DFT results

compound; space group; case; functional; remark; result; observed
Ni₁₇CuSn₄Te₂Se₂; P4mm; -; r2SCAN; the magnetic order is undecided; "largest atom-resolved magnetic moment 0.29 μB; magnetization 0.02 T; unsigned degree of spin polarisation at E_F 6 %; E(lowest non-FM order) − E(FM) 0.0 meV per magnetic atom"; -
Li₂(NH₃)₂Te; C2/m; (001) facet, atoms: as cut; band alignment in G0W0 (on r2SCAN's bands); -; "E_vac − E_VBM at the G0W0 level 4.25 eV; electron affinity from one-shot GW -0.05 eV"; -
InGaSe₃; R3m; -; r2SCAN+rVV10; -; E_f -0.7 eV atom⁻¹; -
KTi₃Mo₁₀S₂₆; P6₃/m; -; r2SCAN; -; volume per atom 24 A^3/atom; -
K₂Ba₂(O₂)₃; C2/m; -; HSEsol; -; calculated electronic band gap 4.2 eV; -
NbV₇S₁₄; P3̄; (123̄2) facet; r2SCAN; -; surface energy σ 0.4 J m-2; -
PbHfO₃; Pbam; -; HSE06; -; "calculated smallest direct band-gap energy E_g,dir 3.75 eV; calculated E_gap with SO coupling 3.45 eV"; band gap = 3.4 eV (perovskite, optical measurement)
NdYB2N4; C2; -; r2SCAN; -; volume per atom 12 A^3/atom; -
La3Ga2CrO9; C2; -; r2SCAN+U; -; E_f -3.1 eV atom⁻¹; -
TaGaAs; P4/nmm; -; PBEsol; -; incompressibility 157 GPa; -
GdMg7Hg24SbTe31; R3m; -; r2SCAN+rVV10; -; "crystal density 7.00 g/cc; decomposition energy ΔE_d (compound minus competing phases) 32 meV atom⁻¹; atomization energy per atom 2.17 eV atom⁻¹"; -
N-apatite (Gd₅Si₃O₁₂N); -; -; r2SCAN; -; incompressibility 128 GPa; -
CsY10Ni8Bi8Te4; Pm; -; r2SCAN+rVV10; -; "⟨γ⟩_Wulff 0.46 J m-2; percentage area of the main crystallographic form in the equilibrium habit 71 %; flatness of the equilibrium crystal shape 4.64; Wulff shape elongation 1.01; Wulff shape sphericity Ψ 0.63; 5 nm particle formation energy -0.796 eV atom⁻¹"; -
KNaLaNbO₅; P4/nmm; -; r2SCAN; -; volume per atom 15 A^3/atom; volume = 15.55 Å³/atom (diffraction)
Ba3PbSe4; Pm-3m; -; r2SCAN+rVV10; -; volume per atom 34 A^3/atom; -
ScNi4Sn; F-43m; -; PBEsol; -; "crystal density 8.39 g/cc; total density of states (TDOS) at E_F 0.79 per eV per atom"; -
Be4GeSi2BC3N; R3m; (0001) surface; r2SCAN; -; surface energy σ 1.5 J m-2; -
PdCu47Ge6; P1; -; r2SCAN; -; E_f 0.0 eV atom⁻¹; -
KBaRh3PtBi4; P-1; (011) surface; r2SCAN+rVV10; -; WF 3.9 eV; -
BaCuAl₃Si₃O₁₂; P3̄; (0001) facet, on: cation; r2SCAN; -; "adsorption energy for H₂O bound to a cationic metal or metalloid centre -0.82 eV; adsorption energy for NH₃ bound to a cationic metal or metalloid centre -0.69 eV; adsorption energy difference (H₂O minus NH₃) at a metal or metalloid cation site -0.13 eV"; -
Ni₂Zr₂₅Br₄₈; R3m; -; r2SCAN+rVV10; -; "crystal density 5.59 g/cc; decomposition energy ΔE_d (compound minus competing phases) 71 meV atom⁻¹; atomization energy per atom 4.47 eV atom⁻¹"; -
Rh2SnTe; Pmn21; -; r2SCAN+rVV10; -; E_f -0.5 eV atom⁻¹; -
Sc₂CCl₂; R3̄m; -; rev-vdW-DF2; -; net spin moment 0.0 μ_B/atom; -
CuZrNS; R-3m; -; r2SCAN; -; E_f -1.3 eV atom⁻¹; -